DFT results

compound  symmetry  case  measured  theory  result
Eu4Pd13Au9  P-6m2, #187  -  -  PBE+U  maximum spin magnetic moment on a single atom 6.720 μB
EuAg5  P6/mmm, #191  +0.5% equibiaxial strain in (0001)  -  DFT-PBE  maximum spin magnetic moment on a single atom 6.611 μB; strain energy Es 0.279 meV atom⁻¹; average in-plane stress (tensile positive) 0.476 GPa
ScCrO3  Pnma, #62  -  ordered moment = 2.7 μB (for Cr, at 1.5 K, by neutron diffraction, on a powder)  PBE+U  maximum spin magnetic moment on a single atom 2.910 μB
NaNi5O6  C2/m, #12  -  -  DFT-r2SCAN  maximum spin magnetic moment on a single atom 1.580 μB
Ni3VAsO8  C2/m, #12  -  -  PBE+U  maximum spin magnetic moment on a single atom 1.790 μB
NaMnO2  P-1  -3.6% biaxial strain in the (001) plane, other dimensions held  unstrained NaMnO2 (P-1): ordered moment = 2.92 μB (for Mn, neutron powder diffraction)  DFT-PBEsol  maximum spin magnetic moment on a single atom 2.969 μB; average in-plane stress (tensile positive) -11.71 GPa
FeNbO4  F222, #22  -  -  DFT-r2SCAN  maximum spin magnetic moment on a single atom 3.830 μB
CuAlCr4S8  F-43m, #216  -  ordered moment = 2.2 μB (for Cr, 2 K, powder neutron diffraction)  SCAN  maximum spin magnetic moment on a single atom 2.949 μB
FeTe  -  2D slab  -  DFT-r2SCAN  maximum spin magnetic moment on a single atom 2.726 μB
Hf3VS8  P-3m1, #164  under biaxial strain of +2% in the (0001) plane, other dimensions fixed  -  DFT (LDA)  maximum spin magnetic moment on a single atom 1.203 μB
LiFeP2O7  P21  +1.5% biaxial strain in the (001) plane  unstrained LiFeP2O7 (P21): ordered moment = 4.6 μB (for Fe, at 1.5 K)  DFT-PBEsol  maximum spin magnetic moment on a single atom 4.069 μB; strain energy Es 1.349 meV atom⁻¹; average in-plane stress (tensile positive) 1.606 GPa
InFe2GaO5  C2/c, #15  -  -  DFT-r2SCAN  maximum spin magnetic moment on a single atom 3.650 μB